Calculated properties

In the lab, KGaO2 (Pbca) shows a volume of 15.07 Å³/atom (diffraction).
Q: What does DFT (r2SCAN) give for KGaO2 (space group I-42d)?
A: The V/N is 15.1 Å³ per atom.

Task: estimate the DFT (r2SCAN) result for HfFe3B2 (space group P6/mmm).
Answer: V/N 10.6 Å³ per atom

When Ti2O3 (R-3c) is measured, the volume is 10.44 Å³/atom (diffraction).
Task: estimate the hybrid DFT (HSE06) result for corundum-type titanium sesquioxide (space group #167).
Answer: V/N 10.3 Å³ per atom

Task: estimate the r2SCAN+rVV10 result for disilyl telluride (space group #4).
Answer: V/N 15.9 Å³ per atom